Computed values

compound & space group & theory & remark & result & measured \\
\hline
Cs2Zr7CCl18 & R-3 & r2SCAN+rVV10 & - & enthalpy of formation -2.18 eV atom⁻¹ & - \\
orthorhombic Mg-Ni-Sn compound Mg2Ni2Sn & Immm & r2SCAN & - & bare Drude plasma energy 5.28 eV; lowest principal unscreened plasma frequency 4.06 eV; energy of the lowest-lying plasmon 14.28 eV; localised surface plasmon Q factor (−ε_1/ε_2) for 633 nm light 0.09; opaque-surface solar absorptance α_sol 40 %; daylight transmittance of a 10 nm film 31 % & - \\
orthorhombic Ba3SiAs4 & Pnma & r2SCAN+rVV10 & - & Si-site V_zz -2.59 ×10²¹ V/m²; asymmetry parameter of the electric field gradient at Si 0.55 & - \\
cubic Co-V-Ga compound Co2VGa & Fm-3m & r2SCAN & - & number of electrons in occupied 4p states per Ga atom 2.8; band center ε_4p − E_F of occupied Ga states -3.86 eV & - \\
BiInSbO6 & P42nm & r2SCAN & - & shortest Sb–O distance 2.00 angstrom; shortest In–O distance 2.15 angstrom; shortest Bi–O distance 2.20 angstrom & - \\
rhombohedral barium calcium vanadium oxide (Ba2CaV2O8) & R-3m & r2SCAN & - & enthalpy of formation -3.08 eV atom⁻¹ & - \\
ErAuIn & P-62m & r2SCAN & - & number of electrons in occupied 5p states per In atom 2.4; band center ε_5p − E_F of occupied In states -2.93 eV & - \\
rhombohedral strontium protactinium oxide (Sr3PaO6) & R-3 & r2SCAN & - & number of electrons in occupied 6d states per Pa atom 1.7; band center ε_6d − E_F of occupied Pa states -2.56 eV; number of electrons in occupied 5f states per Pa atom 1.6; band center ε_5f − E_F of occupied Pa states -1.42 eV; number of electrons in occupied 2p states per O atom 4.9; band center ε_2p − E_F of occupied O states -1.52 eV & - \\
Rb2Ag(BF4)F2 & P1 & r2SCAN & - & ΔE_hull 34 meV/atom; cohesive energy 4.31 eV atom⁻¹; mass density 3.93 g/cm3 & - \\
orthorhombic Ti-Pd-Au compound Ti6Pd5Au & Immm & r2SCAN & - & ρ × λ (worst axis) 11.6 ×10⁻¹⁶ Ω m² & - \\
cubic potassium ytterbium copper chloride (K2YbCuCl6) & Fm-3m & r2SCAN+rVV10 & - & total magnetic moment per atom 0.10 μB per atom & - \\
tetragonal U-Ru-Rh compound URu2Rh & P4/mmm & r2SCAN & - & Re(ε) at 633 nm -0.40; imaginary permittivity ε″ at 633 nm 42 & - \\
orthorhombic Sc-Ru-Ga compound ScRu3Ga2 & Cmmm & r2SCAN & - & magnetisation μ_0M 0.10 T; spin polarization at E_F -38 % & - \\
orthorhombic Mg-Pd-Zn compound Mg6Pd5Zn & Immm & r2SCAN & - & compression modulus 95 GPa & - \\
triclinic C16H16CuN4O8 & P-1 & r2SCAN+rVV10 & - & average volume per atom 9.0 Å³ per atom & volume = 9.43 Å³/atom (293 K, diffraction) \\
monoclinic lithium manganese protactinium selenide (Li3Mn2PaSe6) & C2/m & r2SCAN & - & hole effective mass at 10° from [101] 0.63 mₑ; m*_h,b 0.70 mₑ; hole effective mass at 11° from [10−1] 8.3 mₑ & - \\
tetragonal silver copper aluminum sulfide (AgCuAl2S4) & I-42m & r2SCAN & - & number of electrons in occupied 4d states per Ag atom 9.8; silver 4d band centre (filled states only, valence band top at zero) -3.51 eV; number of electrons in occupied 3d states per Cu atom 9.8; copper 3d band centre (filled states only, valence band top at zero) -1.39 eV; number of electrons in occupied 3p states per Al atom 1.6; number of electrons in occupied 3p states per S atom 4.9 & - \\
orthorhombic rubidium samarium copper selenide (RbSm2CuSe4) & Cmcm & HSE06 & 4f levels left out & theoretical direct gap E_g^dir 1.76 eV & - \\
tetragonal Y-Pd-Ga compound YPd5Ga2 & I4/mmm & r2SCAN & - & mean imaginary dielectric constant ε₂ due to interband transitions at wavelengths of 800 to 2500 nm 29 & - \\
Rb3KRh2O6 & C2/m & r2SCAN & - & electron effective mass along the b axis 28 mₑ & - \\
hexagonal Ta-Rh-Zn compound TaRhZn & P63/mmc & r2SCAN & - & absorption cross section per unit volume of a small sphere in water from 400 to 700 nm 11 μm²/μm³; absorption cross section per unit volume of a small sphere in water from 700 to 1350 nm 4.8 μm²/μm³ & - \\
monoclinic lithium cerium protactinium selenide (LiCePa2Se4) & P2/m & r2SCAN & - & μ_Ce -1.01 Bohr magnetons & - \\
MgAg3Sn2 & Cmcm & r2SCAN & - & spectral extent of optical hyperbolicity 0.00 eV; mean imaginary dielectric constant ε₂ due to interband transitions at wavelengths of 800 to 2500 nm 65 & - \\
triclinic TlH2I4 & P1 & r2SCAN+rVV10 & - & shortest H–I distance 1.63 angstrom; shortest Tl–I distance 2.80 angstrom & - \\
YMn3Al4O12 & Im-3 & r2SCAN+U & - & average QTAIM charge of Y 2.25 e; average QTAIM charge of Mn 1.82 e; average QTAIM charge of Al 2.59 e; average QTAIM charge of O -1.51 e & - \\
Sc3AlC3 & Pnma & r2SCAN shifted to the HSE06 gap & - & zero-frequency electronic refractive index 3.79; optical permittivity ε_opt 14.4; refractive index at 589 nm 4.38; long-wavelength birefringence 0.329; birefringence value (Δn) at λ = 589 nm 0.977; direct absorption edge (α = 1 μm⁻¹) 0.74 eV & - \\
orthorhombic Li2CeSbS4 & Imma & r2SCAN & - & magnetisation μ_0M 0.067 T & - \\
orthorhombic Sr-Ca-Mg compound Sr6CaMg5 & Cmmm & r2SCAN & - & avg. Bader vol. (Sr) 26.8 Å^3; avg. Bader vol. (Ca) 30.7 Å^3; avg. Bader vol. (Mg) 55.0 Å^3 & - \\
triclinic NiCr2V3(PO4)6 & P1 & r2SCAN+U & - & pressure derivative of the band gap -6.7 meV/GPa; theoretical slope of E_g versus the natural logarithm of volume 1.05 eV; theoretical hydrostatic deformation potential of the lowest direct gap (dE/d ln V) 1.07 eV; fractional change in magnetic moment per fractional change in volume 0.29; bulk modulus (K) 156 GPa & - \\
cubic yttrium carbide (Y2C) & Fd-3m & r2SCAN & - & lightness (L*) 70; CIELAB a* (+ red, − green) -9; b* value 15; C* 18 & - \\
CaIr4B4 & P42/n & r2SCAN & - & bare Drude plasma energy 3.06 eV; lowest principal unscreened plasma frequency 1.73 eV; energy of the lowest-lying plasmon 21.57 eV; opaque-surface solar absorptance α_sol 52 %; daylight transmittance of a 10 nm film 25 %; spectral extent of optical hyperbolicity 0.10 eV & - \\
orthorhombic Li5PS4Cl2 & Amm2 & r2SCAN shifted to the HSE06 gap & - & direct absorption edge (α = 1 μm⁻¹) 4.46 eV; theoretical optical absorption onset relative to E_g 0.59 eV; direct absorption edge (α = 10 μm⁻¹) 5.21 eV; direct absorption coefficient at 589 nm 0.00 per μm; ideal solar conversion efficiency of a 0.5 micron thick PV cell without phonon-assisted absorption 0.0 % & - \\